Relaxed structures from a DFT study of interstitial Cr in CaF2 (Fm-3m)

They can include metastable forms and reference structures, such as a clean host or a free molecule. Learned potentials proposed many of the starting structures, and made any amorphous part.

A periodic cell (Ca20CrF40, charge -3, net moment 3 μB), relaxed in HSE06:
61
Lattice="-2.7192 5.4383 8.1575 8.1575 5.4383 2.7192 -8.1575 5.4383 -2.7192" pbc="T T T"
Ca -8.138 5.596 -2.517
F -6.837 7.027 -1.269
Ca -2.517 8.545 -0.229
Ca -2.731 2.753 -0.132
Ca -5.439 5.616 -0.053
Ca 0.038 5.584 0.054
F -4.059 4.184 1.115
F -1.382 4.189 1.081
F -4.061 6.991 1.224
F -1.352 7.05 1.218
F 3.818 4.189 1.345
F -3.987 9.664 1.286
F 1.268 4.228 1.422
F -6.782 6.982 1.351
F 1.332 6.954 1.357
F 1.345 9.615 1.585
F -1.301 9.65 1.557
F 5.972 5.422 2.165
Ca -2.67 5.574 2.324
Ca -2.706 11.054 2.596
Ca 2.692 5.616 2.724
Ca -5.324 8.247 2.68
F -8.824 8.978 2.735
Ca 0.008 8.203 2.777
Ca -0.181 3.1 2.905
F -0.571 5.402 3.278
F -2.62 3.579 3.419
F -4.655 5.305 3.471
F 4.089 6.97 4.05
F -6.558 9.643 4.018
F -3.981 9.696 3.953
F -1.323 12.196 4.046
F -4.089 12.261 4.018
F 1.584 4.212 4.096
F 1.474 7.05 4.126
F 6.822 7.055 4.117
F -1.199 9.634 4.137
F 1.475 9.71 4.17
F -8.678 10.834 4.907
Cr -2.89 5.9 5.174
Ca 0.227 5.599 5.446
Ca -2.7 8.614 5.408
Ca -5.497 11.031 5.412
Ca 0.103 11.045 5.408
Ca -2.694 13.452 5.433
Ca 2.917 8.522 5.584
F -4.182 9.619 6.701
F -6.838 9.675 6.7
F 1.44 7.052 6.777
F 1.168 9.642 6.821
F -4.061 12.176 6.777
F -1.304 12.193 6.815
F -6.762 12.411 6.77
F 1.338 12.464 6.761
F -1.408 9.605 6.91
F -2.679 14.414 7.469
Ca -0.181 13.98 7.957
Ca -0.068 8.194 8.168
Ca 2.38 11.022 8.194
F 3.433 9.006 8.282
F 1.184 12.478 9.457

A periodic cell (Ca20CrF40, charge +4, net moment 2 μB), relaxed in DD-RSH-CAM:
61
Lattice="-2.7192 5.4383 8.1575 8.1575 5.4383 2.7192 -8.1575 5.4383 -2.7192" pbc="T T T"
F -6.739 6.775 -1.298
Ca -5.352 5.386 -0.08
Ca -2.703 2.715 -0.003
Ca -2.703 8.154 -0.003
Ca -0.054 5.385 0.075
F -4.062 4.077 1.3
F -4.143 6.78 1.329
F 1.333 6.775 1.293
F -4.142 9.527 1.329
F 1.334 9.531 1.293
F -1.371 4.088 1.438
F 1.419 4.093 1.42
F -1.4 6.792 1.356
F -1.399 9.515 1.356
F -7.025 7.038 1.605
F -7.024 9.27 1.603
Ca 0.033 2.715 2.432
Ca -2.78 5.483 2.646
Ca 2.805 5.482 2.64
Ca -2.78 10.824 2.647
Cr -8.141 8.154 2.717
Ca -5.138 8.154 2.733
Ca -0.054 8.153 2.66
Ca 8.104 5.483 2.793
F -9.258 9.27 3.829
F -7.029 9.269 3.832
F 1.379 6.776 4.009
F 4.096 6.792 4.02
F 1.379 9.531 4.009
F -3.998 12.214 4.033
F -4.126 6.775 4.118
F -1.41 6.776 4.073
F -4.126 9.532 4.119
F -1.41 9.53 4.073
F 6.787 6.78 4.156
F -1.095 3.83 4.32
F -1.096 12.475 4.319
Ca 0.017 5.771 5.435
Ca 2.792 8.153 5.365
Ca 0.017 10.536 5.435
Ca -2.987 13.592 5.419
Ca -2.759 8.153 5.506
Ca -5.345 10.921 5.505
F -1.099 12.476 6.547
F 1.129 12.475 6.552
F -6.753 9.527 6.714
F 1.443 6.776 6.798
F 1.443 9.53 6.798
F 4.159 9.532 6.752
F -6.725 12.23 6.796
F -3.982 12.218 6.823
F -4.063 6.791 6.851
F -1.346 6.776 6.862
F -4.063 9.515 6.851
F -1.346 9.531 6.862
Ca 0.087 8.153 8.211
Ca 2.812 10.825 8.224
Ca 0 13.591 8.438
F 1.404 12.218 9.434
F 1.432 9.515 9.515
F 4.175 9.527 9.542

A periodic cell (Ca20CrF40, charge +3, net moment 3 μB), relaxed in DD-RSH-CAM:
61
Lattice="-2.7192 5.4383 8.1575 8.1575 5.4383 2.7192 -8.1575 5.4383 -2.7192" pbc="T T T"
F -6.79 6.792 -1.222
Ca -5.353 5.368 -0.086
Ca -2.703 2.715 -0.003
Ca -0.023 5.443 0.017
Ca -2.703 8.154 -0.004
F 1.384 9.516 1.217
F -4.072 4.039 1.29
F -1.377 4.121 1.264
F -4.141 6.75 1.316
F -1.378 6.816 1.333
F 1.352 6.769 1.301
F 1.4 4.1 1.413
F 4.13 4.053 1.38
F 4.13 6.748 1.448
F -4.182 9.461 1.385
F -1.408 9.537 1.359
F -6.981 6.965 1.788
Ca -0.071 2.826 2.445
Ca -2.754 5.464 2.638
Ca -0.02 8.215 2.633
Ca 2.776 5.426 2.696
Cr -8.14 8.152 2.717
Ca -2.789 10.826 2.673
Ca 8.104 5.501 2.799
Ca -5.134 8.014 2.84
F -9.299 9.339 3.645
F -6.936 8.998 3.914
F -1.46 4.293 3.968
F 1.368 6.781 3.981
F -1.361 7.048 4.047
F 1.404 9.528 3.998
F -4.017 12.228 4.039
F 4.085 6.746 4.064
F -4.106 9.517 4.113
F -1.358 9.72 4.108
F -3.945 6.754 4.162
F 6.767 6.796 4.154
F -1.186 12.746 4.239
F 0.942 3.911 4.274
Ca -0.116 5.766 5.312
Ca -2.989 13.732 5.311
Ca 2.759 8.09 5.362
Ca -2.726 8.216 5.509
Ca -5.336 10.92 5.478
Ca 0.149 10.539 5.558
F -0.908 12.394 6.598
F -6.734 9.512 6.717
F 3.977 9.553 6.708
F 1.39 6.586 6.763
F 1.394 9.259 6.823
F -4.053 9.561 6.807
F -6.717 12.208 6.792
F -3.943 12.285 6.766
F -4.053 6.83 6.862
F -1.371 6.778 6.872
F -1.336 9.525 6.89
F 1.492 12.014 6.902
Ca 0.052 8.091 8.238
Ca 2.787 10.842 8.232
Ca 0.103 13.483 8.428
F 4.175 9.557 9.554

A periodic cell (Ca20CrF40, charge +2, net moment 4 μB), relaxed in DD-RSH-CAM with forces of up to 0.10 eV/Å left:
61
Lattice="-2.7192 5.4383 8.1575 8.1575 5.4383 2.7192 -8.1575 5.4383 -2.7192" pbc="T T T"
F -6.743 6.777 -1.403
F -4.049 4.109 -1.318
Ca -2.703 2.718 0
Ca -5.406 5.441 0.008
Ca -0.028 5.4 0.046
Ca -2.703 8.157 0
F -6.829 6.742 1.336
F 1.365 6.792 1.284
F -4.095 9.544 1.331
F -4.056 4.088 1.363
F -1.346 4.058 1.427
F 1.387 4.083 1.435
F -4.046 6.801 1.366
F -1.357 6.77 1.362
F -1.358 9.493 1.351
F 1.338 9.537 1.404
F -6.906 9.276 1.588
Ca 0.026 2.618 2.51
Ca -2.724 5.438 2.697
Ca 2.78 5.475 2.674
Ca -0.015 8.11 2.693
Cr -8.14 8.156 2.72
Ca -5.177 8.175 2.735
Ca -2.702 10.864 2.69
F 1.381 6.707 4.046
F 4.1 6.805 4.045
F 6.801 6.766 4.037
F -1.297 12.173 4.04
F -1.372 6.712 4.085
F -4.08 6.782 4.105
F -1.365 9.424 4.06
F 1.383 9.424 4.053
F -4.044 9.534 4.108
F -9.453 9.571 4.103
F -6.828 9.578 4.118
F -4.081 12.218 4.051
F -1.225 3.835 4.292
Ca 0.015 10.641 5.347
Ca 2.76 8.153 5.398
Ca -2.946 13.578 5.424
Ca 0.018 5.672 5.53
Ca -2.727 8.16 5.48
Ca -5.423 10.887 5.468
F -1.218 12.474 6.57
F 1.26 12.477 6.587
F -4.069 6.788 6.795
F -1.35 6.889 6.825
F 1.398 6.889 6.817
F -4.068 9.508 6.833
F 4.113 9.531 6.773
F -1.348 9.607 6.832
F 1.405 9.601 6.792
F -4.03 12.209 6.827
F -6.766 12.259 6.806
Ca -2.718 5.433 8.15
Ca 0.048 8.204 8.184
Ca 2.757 10.876 8.18
Ca 0.007 13.696 8.368
F 1.389 9.544 9.514
F 4.079 9.513 9.511
F 1.378 12.255 9.45

A periodic cell (Ca20CrF40, charge +1, net moment 5 μB), relaxed in DD-RSH-CAM:
61
Lattice="-2.7192 5.4383 8.1575 8.1575 5.4383 2.7192 -8.1575 5.4383 -2.7192" pbc="T T T"
F -6.775 6.791 -1.372
F -4.062 6.794 -1.353
F -4.067 4.08 -1.344
Ca -2.703 2.718 0.001
Ca -5.415 5.447 0.011
Ca -2.703 8.157 0.001
F -1.339 4.08 1.344
F 1.383 4.085 1.346
F -4.056 4.081 1.359
F 4.096 4.081 1.366
F -6.79 6.812 1.377
F -4.045 6.794 1.365
F -1.343 6.794 1.354
F 1.369 6.79 1.374
F 4.091 6.795 1.376
F -4.045 9.519 1.365
F -1.343 9.519 1.354
F 1.369 9.523 1.373
Ca 0.025 2.719 2.556
Ca -2.692 5.428 2.713
Ca 2.742 5.428 2.73
Cr -8.141 8.157 2.72
Ca -5.259 8.157 2.726
Ca -0.005 8.157 2.698
Ca -2.692 10.885 2.712
F -1.324 4.064 4.089
F 1.368 4.064 4.095
F -4.05 6.79 4.086
F -1.351 6.812 4.076
F 1.378 6.812 4.073
F 4.101 6.794 4.078
F 6.819 6.795 4.064
F -9.492 9.5 4.062
F -6.8 9.502 4.067
F -4.05 9.523 4.087
F -1.351 9.502 4.076
F 1.378 9.502 4.073
F -4.074 12.228 4.071
F -1.324 12.251 4.091
Ca 0.016 5.603 5.439
Ca 2.758 8.157 5.417
Ca 0.016 10.71 5.439
Ca -10.867 10.867 5.429
Ca -5.432 10.867 5.446
Ca -2.866 13.595 5.431
Ca -2.725 8.156 5.46
F -4.068 6.794 6.8
F -1.346 6.811 6.805
F 1.384 6.811 6.801
F -4.068 9.519 6.799
F -1.345 9.501 6.805
F 1.383 9.502 6.801
F 4.083 9.523 6.791
F -4.079 12.233 6.793
F -1.335 12.249 6.782
F 1.357 12.25 6.788
Ca -2.71 10.885 8.147
Ca 0.038 8.156 8.179
Ca 2.725 10.886 8.164
Ca 0.008 13.594 8.321
F 4.078 9.519 9.513

A periodic cell (Ca20CrF40, net moment 4 μB), relaxed in DD-RSH-CAM:
61
Lattice="-2.7192 5.4383 8.1575 8.1575 5.4383 2.7192 -8.1575 5.4383 -2.7192" pbc="T T T"
F -6.855 6.768 -1.434
Ca -2.78 2.888 -0.071
F -2.825 5.464 -0.123
Ca -2.782 8.036 -0.059
Ca -5.323 5.46 0.066
F 1.259 9.564 1.227
F -1.324 4.02 1.35
F 1.318 4.135 1.283
F -6.836 6.811 1.294
F 1.321 6.803 1.281
F -4.144 9.546 1.294
F -1.484 9.512 1.308
F -4.194 4.009 1.399
F -4.195 6.911 1.402
F -1.322 6.888 1.359
Ca -2.754 5.456 2.525
Ca -0.021 2.686 2.629
Ca 2.721 5.476 2.646
Ca -0.021 8.219 2.642
Ca 7.852 5.429 2.684
Ca -5.5 8.22 2.686
Ca -2.813 10.901 2.652
F -1.388 4.086 3.968
F 1.339 4.075 3.954
F -4.109 6.828 4.014
F -1.394 6.814 3.982
F 1.333 6.828 3.979
F 4.021 6.821 4.011
F 6.693 6.816 4.016
F -9.55 9.527 4.01
F -1.411 9.54 3.991
F 1.325 9.543 3.996
F -6.915 9.566 3.974
F -4.156 9.561 4.027
F -4.131 12.253 4.029
F -1.402 12.253 3.991
Ca -0.014 5.432 5.135
Cr -8.361 11.017 5.23
Ca -2.752 8.161 5.313
Ca -0.05 10.9 5.324
Ca -2.741 13.648 5.327
Ca 2.668 8.141 5.41
Ca -5.363 10.906 5.553
F -6.997 9.487 6.594
F -6.986 12.366 6.608
F -4.138 6.826 6.727
F 1.309 6.775 6.738
F -4.022 9.445 6.658
F -1.397 9.564 6.695
F 1.338 9.566 6.711
F 4.055 9.551 6.737
F -1.399 12.227 6.696
F 1.32 12.247 6.718
F -4.017 12.355 6.667
Ca -0.041 8.428 8.087
Ca -2.894 10.898 8.098
Ca 2.719 10.915 8.074
Ca -0.075 13.458 8.064
F 4.001 9.524 9.446
F 1.334 12.268 9.443
F 1.342 9.591 9.454

A periodic cell (Ca20CrF40, charge -1, net moment 5 μB), relaxed in DD-RSH-CAM with forces of up to 0.11 eV/Å left:
61
Lattice="-2.7192 5.4383 8.1575 8.1575 5.4383 2.7192 -8.1575 5.4383 -2.7192" pbc="T T T"
F -3.442 5.73 -0.697
Ca -2.723 8.026 -0.213
Ca -2.95 2.981 -0.099
Ca -5.486 5.508 0.263
F 0.739 8.995 0.346
F 1.397 6.542 1.238
F 1.253 3.863 1.31
F -1.446 4.181 1.275
F -1.343 6.881 1.324
F -1.71 9.54 1.261
F -6.805 6.999 1.378
F -4.155 7.034 1.399
F -4.116 4.182 1.491
F 3.986 4.217 1.469
F -4.274 9.701 1.46
F 3.001 9.126 1.747
F 0.492 10.945 2.151
Ca 0.032 8.453 2.462
Ca -2.771 5.599 2.641
Ca -0.134 2.739 2.696
Ca -2.782 10.977 2.659
Ca 2.702 5.534 2.776
Ca 7.742 5.501 2.806
Ca -5.511 8.342 2.803
F -8.804 9.249 3.58
F 1.213 6.984 3.777
F -1.44 4.199 3.884
F 1.273 4.15 3.998
F -4.153 6.916 4.047
F 3.989 6.949 4.018
F 6.589 7.007 4
F -1.373 9.591 3.974
F -4.002 9.65 4.05
F -1.349 12.322 4.045
F -3.888 12.411 4.036
F -1.489 6.922 4.056
F 1.377 9.524 4.149
F -6.503 9.279 4.846
Ca -0.018 5.594 5.048
Ca -2.798 8.254 5.35
Cr -8.371 10.691 5.324
Ca -0.017 10.906 5.276
Ca -5.228 11.088 5.376
Ca -2.612 13.703 5.438
Ca 2.744 8.175 5.487
F 1.856 6.156 6.118
F -4.08 6.875 6.715
F -4.112 9.537 6.729
F -1.389 9.479 6.7
F 1.335 9.591 6.711
F -1.341 12.08 6.689
F 1.362 12.165 6.699
F 4.092 9.642 6.797
F -3.841 12.313 6.772
Ca 0.058 8.455 8.101
Ca -2.786 10.851 8.116
Ca 2.743 10.902 8.106
Ca -0.045 13.272 8.075
F 2.092 7.679 8.394
F 4.089 9.583 9.434
F 1.434 12.228 9.47

A periodic cell (Ca20CrF40, charge -2, net moment 4 μB), relaxed in DD-RSH-CAM:
61
Lattice="-2.7192 5.4383 8.1575 8.1575 5.4383 2.7192 -8.1575 5.4383 -2.7192" pbc="T T T"
F -3.353 5.661 -0.65
Ca -2.773 8.001 -0.245
Ca -2.961 3.013 -0.114
Ca -5.514 5.551 0.237
F 0.748 9.036 0.293
F -1.443 4.174 1.249
F -1.747 9.516 1.229
F 1.249 4.081 1.317
F 1.353 6.664 1.269
F -1.366 6.878 1.265
F -4.152 7.024 1.436
F -4.13 4.171 1.496
F 4.021 4.244 1.462
F -6.827 6.96 1.457
F -4.295 9.718 1.469
F 2.993 9.154 1.743
F 0.351 10.791 2.24
Ca 0.022 8.449 2.453
Ca -2.771 5.583 2.611
Ca -0.041 2.71 2.673
Ca -2.758 10.967 2.658
Ca 2.684 5.541 2.758
Ca 7.738 5.512 2.811
Ca -5.514 8.346 2.818
F -8.727 9.174 3.508
F -1.433 4.194 3.846
F 1.23 6.986 3.801
F -1.455 6.94 3.923
F 1.279 4.132 3.992
F 3.992 6.951 4.015
F 6.601 7.013 4.019
F -3.983 9.627 4.05
F -1.387 9.576 4.009
F -1.331 12.329 4.043
F -3.87 12.399 4.026
F -4.138 6.898 4.075
F 1.39 9.511 4.182
F -6.473 9.266 4.88
Ca -0.038 5.591 5.025
Cr -8.401 10.78 5.301
Ca -0.017 10.883 5.297
Ca -2.753 8.203 5.372
Ca -5.211 11.072 5.373
Ca -2.588 13.722 5.421
Ca 2.723 8.155 5.506
F 1.886 6.08 6.099
F -4.073 9.535 6.711
F -1.395 9.487 6.729
F 1.317 9.585 6.743
F -1.337 12.079 6.703
F 1.37 12.162 6.736
F -3.834 12.331 6.739
F -4.158 6.901 6.756
F 4.088 9.633 6.797
Ca -2.787 10.883 8.114
Ca 2.732 10.896 8.122
Ca -0.047 13.312 8.068
Ca 0.021 8.434 8.18
F 2.119 7.677 8.336
F 4.091 9.587 9.426
F 1.389 12.241 9.474

A periodic cell (Ca20CrF40, charge -3, net moment 3 μB), relaxed in DD-RSH-CAM:
61
Lattice="-2.7192 5.4383 8.1575 8.1575 5.4383 2.7192 -8.1575 5.4383 -2.7192" pbc="T T T"
Ca -8.132 5.575 -2.502
F -6.83 7.012 -1.263
Ca -2.508 8.551 -0.229
Ca -2.742 2.773 -0.13
Ca -5.433 5.617 -0.045
Ca 0.027 5.593 0.043
F -4.06 4.189 1.129
F -1.387 4.182 1.076
F -4.067 6.972 1.237
F -1.353 7.037 1.214
F 3.899 7.02 1.319
F -3.987 9.667 1.286
F 1.266 4.227 1.403
F 3.813 4.183 1.35
F -6.775 6.976 1.362
F 1.323 6.951 1.355
F -1.297 9.649 1.55
F 1.356 9.621 1.59
F 5.994 5.379 2.144
Ca -2.658 5.552 2.317
Ca -2.703 11.059 2.593
Ca 2.681 5.616 2.725
Ca -5.332 8.261 2.676
F -8.827 8.977 2.736
Ca 0.019 8.223 2.76
Ca -0.176 3.095 2.894
F -0.57 5.346 3.274
F -2.622 3.576 3.422
F -4.615 5.273 3.521
F -6.558 9.64 4.015
F -3.987 9.741 3.959
F -1.323 12.213 4.045
F -4.084 12.286 4.021
F 1.586 4.203 4.092
F 1.453 7.027 4.11
F 4.092 6.972 4.051
F 6.816 7.042 4.114
F -1.202 9.666 4.125
F 1.478 9.71 4.178
F -8.679 10.8 4.903
Cr -2.961 5.852 5.171
Ca 0.234 5.574 5.446
Ca -2.698 8.661 5.409
Ca -5.503 11.043 5.409
Ca 0.099 11.048 5.408
Ca -2.688 13.456 5.435
Ca 2.915 8.524 5.586
F -6.826 9.671 6.705
F -4.161 9.68 6.707
F 1.441 7.044 6.774
F 1.18 9.637 6.822
F -4.072 12.211 6.772
F -1.313 12.208 6.809
F -6.775 12.41 6.763
F 1.323 12.447 6.767
F -1.386 9.658 6.888
F -2.649 14.419 7.462
Ca -0.182 13.983 7.954
Ca -0.071 8.204 8.169
Ca 2.342 10.999 8.205
F 3.457 9.03 8.295

A periodic cell (Ca20CrF40, charge -4, net moment 4 μB), relaxed in DD-RSH-CAM:
61
Lattice="-2.7192 5.4383 8.1575 8.1575 5.4383 2.7192 -8.1575 5.4383 -2.7192" pbc="T T T"
Ca -8.147 5.537 -2.556
F -6.824 6.972 -1.27
Ca -2.53 8.521 -0.207
Ca -2.709 2.76 -0.14
Ca -5.447 5.589 -0.057
Ca 0.025 5.619 0.054
F -4.071 4.152 1.091
F -1.389 4.195 1.065
F -4.084 6.943 1.184
F -1.37 7.003 1.197
F 3.797 4.188 1.347
F -3.982 9.658 1.314
F 1.26 4.21 1.395
F 1.323 6.925 1.39
F -6.764 6.976 1.361
F 1.35 9.589 1.605
F -1.309 9.653 1.564
F 5.927 5.366 2.208
Ca -2.7 5.538 2.331
Ca -2.69 11.09 2.606
Ca 2.703 5.605 2.712
Ca -5.273 8.253 2.701
Ca -0.061 8.199 2.786
F -8.768 8.938 2.756
Ca -0.186 3.083 2.892
F -0.542 5.317 3.261
F -2.545 3.564 3.39
F 4.098 6.951 4.026
F -6.533 9.644 4.018
F -4.005 9.869 3.989
F -4.094 12.365 4.002
F 1.611 4.204 4.09
F 1.474 7.016 4.106
F 6.826 7.027 4.127
F -1.208 9.78 4.12
F -1.333 12.257 4.076
F 1.44 9.715 4.173
F -8.671 10.751 4.905
Cr -2.784 6.138 5.154
Ca 0.24 5.545 5.439
Ca -2.696 8.785 5.395
Ca -5.499 11.079 5.405
Ca 0.11 11.093 5.426
Ca 2.844 8.483 5.525
Ca -2.704 13.57 5.453
F 3.46 10.566 6.152
F -6.828 9.669 6.686
F -4.196 9.697 6.711
F -4.041 12.187 6.748
F -6.801 12.399 6.744
F 1.414 7.022 6.764
F 1.154 9.638 6.83
F -1.3 12.234 6.823
F 1.365 12.428 6.775
F -1.383 9.728 6.894
F -2.675 14.313 7.571
Ca -0.164 13.955 7.969
Ca -0.098 8.221 8.16
Ca 2.457 10.959 8.189
F 3.351 8.926 8.37
F 1.215 12.437 9.45

A periodic cell (Ca20CrF40, charge -3, net moment 5 μB), relaxed in DD-RSH-CAM with forces of up to 0.14 eV/Å left:
61
Lattice="-2.7192 5.4383 8.1575 8.1575 5.4383 2.7192 -8.1575 5.4383 -2.7192" pbc="T T T"
Ca -8.152 5.51 -2.532
F -6.827 6.995 -1.341
Ca -2.519 8.521 -0.213
Ca -2.761 2.771 -0.143
Ca -5.446 5.614 -0.067
Ca 0.041 5.616 0.071
F -4.074 4.174 1.104
F -1.382 4.184 1.071
F -4.087 6.957 1.232
F -1.363 7.014 1.23
F 3.814 4.189 1.348
F -6.777 6.995 1.318
F -3.995 9.662 1.3
F 1.262 4.237 1.438
F 1.326 6.95 1.381
F -1.305 9.642 1.574
F 1.344 9.615 1.593
F 5.95 5.357 2.199
Ca -2.692 5.521 2.283
Ca -2.7 11.088 2.581
Ca 2.699 5.61 2.721
Ca -5.327 8.272 2.67
Ca 0.003 8.217 2.789
F -8.813 8.961 2.765
Ca -0.195 3.103 2.889
F -0.619 5.346 3.314
F -2.607 3.573 3.415
F -4.628 5.229 3.499
F 4.096 6.969 4.035
F -6.545 9.652 4.022
F -3.993 9.778 3.951
F -1.324 12.243 4.039
F -4.082 12.301 4.015
F 1.579 4.218 4.098
F 1.472 7.019 4.112
F 6.831 7.036 4.072
F -1.195 9.734 4.133
F 1.47 9.724 4.171
F -8.699 10.773 4.883
Cr -2.818 6.057 5.101
Ca -2.693 8.789 5.398
Ca -5.493 11.057 5.419
Ca 0.13 11.092 5.394
Ca -2.702 13.492 5.447
Ca 0.252 5.568 5.454
Ca 2.887 8.512 5.578
F -6.84 9.676 6.692
F -4.187 9.657 6.719
F 1.368 12.443 6.748
F 1.441 7.034 6.791
F 1.167 9.665 6.821
F -4.046 12.172 6.77
F -1.297 12.178 6.802
F -6.777 12.402 6.772
F -1.423 9.613 6.964
F -2.672 14.321 7.533
Ca -0.167 13.96 7.951
Ca -0.034 8.224 8.172
Ca 2.425 10.982 8.21
F 3.387 8.948 8.322
F 1.194 12.442 9.454

A periodic cell (Ca20CrF40, charge +2, net moment 4 μB), relaxed in HSE06 with forces of up to 0.12 eV/Å left:
61
Lattice="-2.7192 5.4383 8.1575 8.1575 5.4383 2.7192 -8.1575 5.4383 -2.7192" pbc="T T T"
F -6.77 6.792 -1.283
Ca -0.022 0.034 0.041
Ca -2.703 2.72 0
Ca -5.384 5.405 -0.04
Ca -2.703 8.158 0.001
F -4.058 4.074 1.326
F -1.358 4.112 1.317
F 1.416 4.101 1.315
F -4.098 6.773 1.331
F 1.365 9.524 1.283
F -1.361 6.822 1.351
F 1.336 6.777 1.405
F 4.11 6.766 1.402
F -4.042 9.517 1.367
F -1.355 9.545 1.363
F -6.905 7.032 1.581
Ca 0.027 2.822 2.506
Ca -2.704 5.449 2.691
Ca 2.754 5.436 2.727
Ca -5.176 8.143 2.736
Cr -8.14 8.159 2.72
Ca -0.015 8.206 2.691
Ca -2.717 10.884 2.7
F -9.376 9.286 3.858
F -6.897 9.285 3.874
F -1.306 4.145 4.038
F 1.378 9.61 4.045
F 1.341 4.139 4.053
F -4.042 6.78 4.107
F 4.104 6.79 4.082
F 6.814 6.819 4.146
F -1.368 6.895 4.059
F 1.384 6.894 4.051
F -4.079 9.534 4.105
F -1.375 9.603 4.088
F -4.045 12.221 4.053
F -1.226 12.471 4.285
Ca 0.014 5.677 5.345
Ca 2.762 8.162 5.395
Ca -2.947 13.611 5.423
Ca -2.73 8.154 5.482
Ca 0.019 10.64 5.533
Ca -5.408 10.869 5.457
F -6.782 9.498 6.731
F -1.345 6.707 6.833
F 1.408 6.713 6.79
F -4.066 6.804 6.833
F -1.351 9.422 6.827
F 1.401 9.421 6.819
F -4.071 9.526 6.796
F 4.074 9.536 6.771
F -6.769 12.209 6.795
F -4.084 12.238 6.79
F -1.308 12.178 6.824
F 1.339 12.172 6.84
Ca -2.721 10.881 8.149
Ca 0.048 8.111 8.186
Ca 2.736 10.868 8.187
Ca 0.006 13.494 8.372
F 1.395 9.494 9.526
F 4.131 9.543 9.546

A periodic cell (Ca20CrF40, charge -4, atomic moments summing to 3.6 μB), relaxed in r2SCAN with forces of up to 0.10 eV/Å left:
61
Lattice="-2.7192 5.4383 8.1575 8.1575 5.4383 2.7192 -8.1575 5.4383 -2.7192" pbc="T T T"
F -6.854 7 -1.25
Ca -2.694 2.721 -0.15
Ca -2.539 8.522 -0.216
Ca -5.453 5.591 -0.061
Ca 0.029 5.603 0.046
Ca 0.008 0.131 0.134
F -4.067 4.15 1.089
F -1.375 4.177 1.084
F -4.062 6.979 1.164
F -1.365 7.023 1.193
F 3.809 4.182 1.342
F -3.99 9.656 1.308
F 1.273 4.208 1.404
F 1.332 6.933 1.381
F -6.76 6.972 1.36
F -1.311 9.644 1.545
F 1.341 9.588 1.592
F 5.901 5.445 2.226
Ca -2.695 5.571 2.327
Ca -2.688 11.074 2.613
Ca 2.707 5.605 2.718
Ca -5.266 8.22 2.724
F -8.746 8.92 2.744
Ca -0.065 8.167 2.805
Ca -0.173 3.082 2.912
F -0.533 5.391 3.247
F -2.575 3.565 3.375
F -4.718 5.229 3.393
F 4.095 6.961 4.041
F -6.557 9.634 4.027
F -4.021 9.811 3.981
F -4.083 12.328 4.011
F 1.601 4.198 4.099
F 1.492 7.031 4.13
F 6.836 7.038 4.133
F -1.22 9.74 4.106
F -1.33 12.243 4.07
F 1.433 9.694 4.158
F -8.646 10.829 4.943
Cr -2.778 6.083 5.144
Ca 0.212 5.579 5.447
Ca -2.7 8.718 5.405
Ca -5.496 11.066 5.406
Ca 0.102 11.073 5.425
Ca 2.875 8.491 5.543
Ca -2.704 13.567 5.452
F -6.825 9.665 6.696
F -4.191 9.673 6.729
F 1.43 7.036 6.763
F 1.172 9.634 6.825
F -4.057 12.188 6.762
F -1.301 12.221 6.822
F -6.793 12.402 6.756
F 1.354 12.446 6.78
F -1.368 9.688 6.896
F -2.681 14.304 7.582
Ca -0.173 13.952 7.978
Ca -0.101 8.187 8.145
Ca 2.475 11.001 8.188
F 3.331 8.918 8.32
F 1.188 12.463 9.433

A periodic cell (Ca20CrF40, charge -1, atomic moments summing to 4 μB), relaxed in r2SCAN:
61
Lattice="-2.7192 5.4383 8.1575 8.1575 5.4383 2.7192 -8.1575 5.4383 -2.7192" pbc="T T T"
F -3.401 5.71 -0.658
Ca -2.74 8.048 -0.196
Ca -2.961 2.996 -0.124
Ca -5.495 5.546 0.241
F 0.744 9.006 0.3
F 1.271 3.859 1.315
F -1.447 4.179 1.292
F 1.356 6.563 1.276
F -1.346 6.881 1.318
F -1.689 9.542 1.254
F -6.813 7.017 1.389
F -4.166 7.047 1.409
F -4.249 9.675 1.433
F -4.136 4.18 1.486
F 3.98 4.196 1.455
F 2.956 9.129 1.743
F 0.453 10.987 2.171
Ca 0.042 8.444 2.456
Ca -2.779 5.601 2.635
Ca -2.769 10.985 2.649
Ca -0.132 2.733 2.694
Ca 2.697 5.52 2.77
Ca 7.761 5.542 2.789
Ca -5.536 8.366 2.821
F -8.751 9.249 3.602
F 1.243 7.004 3.81
F -1.44 4.208 3.907
F 1.266 4.158 4.003
F -4.153 6.906 4.047
F 3.996 6.942 4.015
F -1.466 6.957 4.011
F 6.577 7.035 3.984
F -4.01 9.65 4.042
F -1.379 9.59 3.97
F -1.356 12.322 4.048
F -3.876 12.413 4.039
F 1.378 9.529 4.129
F -6.509 9.266 4.908
Ca -0.031 5.625 5.065
Ca -2.791 8.247 5.344
Cr -8.384 10.674 5.301
Ca -0.021 10.9 5.274
Ca -5.223 11.09 5.387
Ca 2.733 8.16 5.493
Ca -2.608 13.719 5.455
F 1.898 6.084 6.101
F -4.092 6.896 6.709
F -1.384 9.449 6.705
F -4.098 9.542 6.725
F 1.314 9.578 6.699
F -1.353 12.065 6.69
F 1.366 12.157 6.694
F 4.092 9.632 6.793
F -3.839 12.325 6.789
Ca 0.051 8.383 8.094
Ca -2.78 10.837 8.123
Ca 2.719 10.88 8.105
Ca -0.047 13.227 8.084
F 2.15 7.716 8.345
F 4.087 9.594 9.438
F 1.423 12.211 9.484
